formula; symmetry; case; functional; remark; result; measured
hexagonal ordered Si₀.₅Ge₀.₅; No. 186; Liᵢ⁰ center, 32 atoms per supercell; MS2; -; "theoretical largest gap near EF 0.559 eV; theoretical gap between the highest occupied and lowest unoccupied levels 0.000 eV"; Si0.5Ge0.5 (alloy, amorphous): optical gap 1.43 eV (film, hydrogenated a-Si,Ge:H, about 50 at.% Ge, magnetron sputtered, Tauc plot)
BN; Fmm2; O substituting for N, under +0.75% of biaxial strain in the (010) plane, 1 in 12; rev-vdW-DF2; -; "theoretical largest gap near EF 3.005 eV; theoretical gap between the highest occupied and lowest unoccupied levels 0.000 eV"; undoped BN (hexagonal, P63/mmc): band gap 6.4 eV (approximate)
trigonal ordered Ga₀.₅In₀.₅N; No. 156; -; HSE03; -; "theoretical largest gap near EF 1.237 eV; theoretical gap between the highest occupied and lowest unoccupied levels 1.237 eV"; Ga0.5In0.5N (alloy, wurtzite, P63mc): band gap 1.75 eV (film, 295 K, optical absorption)
cubic germanium nitride; No. 220; V_Ge⁰ center, 28 atoms per supercell; mBJ; doubtful; theoretical largest gap near EF 1.897 eV; -